formula, space group, case, theory, result, observed
rutile titanium(IV) oxide, "P42/mnm, no. 136", -, GGA-PBE, lattice constant a 4.648 Å; lattice constant c 2.970 Å; density 4.135 g/cm³; mean distance to the nearest neighbour 1.962 Å, "a = 4.593 Å (rutile), density 4.26 g/cm³ (rutile, white pigment)"
W2GeSi3, "Cm, no. 8", -, GGA-PBE, lattice constant a 8.612 Å; lattice constant b 3.259 Å; lattice constant c 6.525 Å; density 10.28 g/cm³; mean distance to the nearest neighbour 2.622 Å; β of the conventional cell 112.2 °, -
diantimony trisulfide (Sb2S3), -, 2D sheet, GGA-PBEsol, lattice constant a 3.863 Å; mean distance to the nearest neighbour 2.695 Å; height between the outermost atoms 6.465 Å; shortest distance from Sb to its first shell of neighbours 2.653 Å; longest distance from Sb to its first shell of neighbours 2.863 Å, -
trigonal tellurium, -, -, GGA-PBE, lattice constant a 4.510 Å; lattice constant c 5.960 Å; density 6.056 g/cm³; mean distance to the nearest neighbour 2.893 Å, "a = 4.457, c = 5.927 Å (hexagonal), density 6.24 g/cm³ (hexagonal-rhombohedral, metallic)"
4H-SiC, P63mc, at 7.5 GPa, GGA-PBEsol, lattice constant a 3.044 Å; lattice constant c 9.962 Å; density 3.331 g/cm³; mean distance to the nearest neighbour 1.864 Å; shortest distance from Si to its first shell of neighbours 1.862 Å; longest distance from Si to its first shell of neighbours 1.873 Å, "SiC (4H, P63mc) at ambient pressure: a = 3.07 Å (300 K); SiC (mixed 4H and 6H, P63mc) at ambient pressure: density 3.21 g/cm³ (ceramic, sintered with 1.5 wt% C added, about 0.6 wt% O in powder)"
h-boron nitride, -, at 0.5 GPa, rev-vdW-DF2, lattice constant a 2.509 Å; lattice constant c 6.464 Å; density 2.339 g/cm³; mean distance to the nearest neighbour 1.448 Å; shortest distance from N to its first shell of neighbours 1.448 Å; longest distance from N to its first shell of neighbours 1.448 Å, "BN (hexagonal (h-BN), P63/mmc) at ambient pressure: a = 2.5, c = 6.66 Å, density 2.18 g/cm³"
SnK4S4, "P-43m, no. 215", -, GGA-PBE, lattice constant a 6.579 Å; density 2.352 g/cm³; mean distance to the nearest neighbour 2.793 Å; shortest distance from Sn to its first shell of neighbours 2.433 Å; longest distance from Sn to its first shell of neighbours 2.433 Å, -
MnNa6Te4, "P63mc, no. 186", spins ferromagnetic, GGA-PBEsol, lattice constant a 9.986 Å; lattice constant c 7.582 Å; density 3.567 g/cm³; mean distance to the nearest neighbour 2.910 Å, "MnNa6Te4 (P63mc): a = 10.14, c = 7.748 Å"
Ca7CoPb2O12, C2, -, PBE+U, lattice constant a 9.838 Å; lattice constant b 9.705 Å; lattice constant c 6.796 Å; β of the conventional cell 94.40 °, -
Co2ZrSi2, I4/mmm, -2% biaxial strain in the (001) plane, GGA-PBEsol, lattice constant a 3.635 Å; lattice constant c 9.748 Å; density 6.839 g/cm³; mean distance to the nearest neighbour 2.336 Å; shortest distance from Zr to its first shell of neighbours 2.826 Å; longest distance from Zr to its first shell of neighbours 3.040 Å, -
SnHfSSe3, "P3m1, no. 156", -2% biaxial strain in the (0001) plane, r2SCAN+D3(BJ), lattice constant a 3.669 Å; lattice constant c 12.41 Å; density 6.497 g/cm³; mean distance to the nearest neighbour 2.626 Å; shortest distance from Hf to its first shell of neighbours 2.645 Å; longest distance from Hf to its first shell of neighbours 2.648 Å, -
AlInPSb, "Pmm2, no. 25", -, GGA-PBEsol, lattice constant a 5.238 Å; lattice constant b 5.238 Å; lattice constant c 3.154 Å; density 5.652 g/cm³; mean distance to the nearest neighbour 2.697 Å; shortest distance from In to its first shell of neighbours 2.672 Å, -
PbMn2O4, "Ama2, no. 40", -, PBE+U, lattice constant a 8.172 Å; lattice constant b 10.49 Å; lattice constant c 5.363 Å, -
NaCl-type lutetium monotelluride, -, -, GGA-PBEsol, lattice constant a 5.948 Å; density 9.549 g/cm³; mean distance to the nearest neighbour 2.974 Å; shortest distance from Lu to another atom 2.974 Å, a = 5.961 Å (diffraction)
MoW3S8, "P-6m2, no. 187", -4.5% biaxial strain in the (0001) plane, PBE+D3(BJ), lattice constant a 3.010 Å; lattice constant c 24.61 Å; density 7.771 g/cm³; mean distance to the nearest neighbour 2.380 Å; shortest distance from Mo to its first shell of neighbours 2.372 Å; longest distance from Mo to its first shell of neighbours 2.372 Å, -
Ga2SeS, "R3m, no. 160", at 1.5 GPa, PBE+D3(BJ), lattice constant a 3.665 Å; lattice constant c 22.80 Å; density 4.705 g/cm³; mean distance to the nearest neighbour 2.405 Å; shortest distance from Ga to its first shell of neighbours 2.369 Å; longest distance from Ga to its first shell of neighbours 2.445 Å, -
Mg2RbCsCl6, "P-6m2, no. 187", -, GGA-PBE, lattice constant a 7.337 Å; lattice constant c 6.241 Å; density 2.738 g/cm³; mean distance to the nearest neighbour 2.746 Å; shortest distance from Cl to its first shell of neighbours 2.514 Å; longest distance from Cl to its first shell of neighbours 2.517 Å, -
Cu2OSe, P-4m2, -, GGA-PBE, lattice constant a 3.252 Å; lattice constant c 5.887 Å; density 5.921 g/cm³; mean distance to the nearest neighbour 2.104 Å; shortest distance from Cu to its first shell of neighbours 2.003 Å; longest distance from Cu to its first shell of neighbours 2.003 Å, -
alumotantite (aluminum orthotantalate), -, +0.5% biaxial strain in the (010) plane, GGA-PBEsol, lattice constant a 4.497 Å; lattice constant b 11.25 Å; lattice constant c 4.791 Å; density 7.450 g/cm³; mean distance to the nearest neighbour 1.896 Å; shortest distance from Ta to its first shell of neighbours 1.922 Å, "AlTaO4 (Pbcn): a = 4.473, b = 11.308, c = 4.775 Å (diffraction, on the paper's own axes); unstrained AlTaO4 (alumotantite, Pbcn): density 7.47 g/cm³"
Heusler AlFe2Cr, -, -, GGA-PBEsol, lattice constant a 5.596 Å; density 7.225 g/cm³; mean distance to the nearest neighbour 2.423 Å, "a = 5.791 Å (295 K, powder X-ray diffraction)"
Co2Te2O9, Fdd2, -, PBE+U, lattice constant a 6.198 Å; lattice constant b 24.91 Å; lattice constant c 7.922 Å, -
Fe3Ca3Sb4, "Fdd2, no. 43", -, GGA-PBE, lattice constant a 13.83 Å; lattice constant b 14.00 Å; lattice constant c 9.875 Å, -
Co3Ti3GeSi2, "P-62m, no. 189", at 6 GPa, GGA-PBEsol, lattice constant a 5.916 Å; lattice constant c 3.703 Å; density 6.647 g/cm³; mean distance to the nearest neighbour 2.371 Å; shortest distance from Co to its first shell of neighbours 2.271 Å; longest distance from Co to its first shell of neighbours 2.924 Å, -
Co5Ge2Si3, "P4/mmm, no. 123", -0.5% biaxial strain in the (001) plane, GGA-PBE, lattice constant a 2.777 Å; lattice constant c 14.87 Å; density 7.593 g/cm³; mean distance to the nearest neighbour 2.422 Å; shortest distance from Ge to its first shell of neighbours 2.526 Å; longest distance from Ge to its first shell of neighbours 3.180 Å, -
Ga2Eu5B8, "P4/mbm, no. 127", -, PBE+U, lattice constant a 7.392 Å; lattice constant c 9.389 Å, -
CrReS4, P2/m, -, GGA-PBEsol, lattice constant a 4.960 Å; lattice constant b 3.088 Å; lattice constant c 5.716 Å; density 6.951 g/cm³; mean distance to the nearest neighbour 2.261 Å; β of the conventional cell 90.19 °, -
CuAgMg, "Imma, no. 74", -, GGA-PBEsol, lattice constant a 4.970 Å; lattice constant b 5.457 Å; lattice constant c 7.219 Å; density 6.640 g/cm³; mean distance to the nearest neighbour 2.667 Å; shortest distance from Ag to its first shell of neighbours 2.581 Å, -
HfTiCSi, "R3m, no. 160", at 6 GPa, r²SCAN, lattice constant a 3.142 Å; lattice constant c 19.41 Å; density 7.998 g/cm³; mean distance to the nearest neighbour 2.291 Å; mean distance from the Hf site to its 3 nearest neighbours 2.227 Å, -
NiCuRbF6, "C2/c, no. 15", -, PBE+U, lattice constant a 10.26 Å; lattice constant b 10.27 Å; lattice constant c 7.222 Å; β of the conventional cell 134.6 °, -
AlGaIn2N4, "Cm, no. 8", +0.8% biaxial strain in the (001) plane, GGA-PBEsol, lattice constant a 12.43 Å; lattice constant b 3.353 Å; lattice constant c 11.57 Å; density 6.023 g/cm³; mean distance to the nearest neighbour 1.981 Å; shortest distance from N to its first shell of neighbours 1.878 Å, -
ε-cobalt monosilicide, -, -, GGA-PBEsol, lattice constant a 4.386 Å; density 6.849 g/cm³; mean distance to the nearest neighbour 2.297 Å; shortest distance from Si to its first shell of neighbours 2.297 Å; longest distance from Si to its first shell of neighbours 2.715 Å, "a = 4.438 Å (cubic chiral CoSi (B20)), density 6.65 g/cm³ (cubic)"
Co2Fe, "P-6m2, no. 187", +2.4% biaxial strain in the (0001) plane, GGA-PBEsol, lattice constant a 2.501 Å; density 8.864 g/cm³; mean distance to the nearest neighbour 2.456 Å; shortest distance from Co to its first shell of neighbours 2.434 Å, -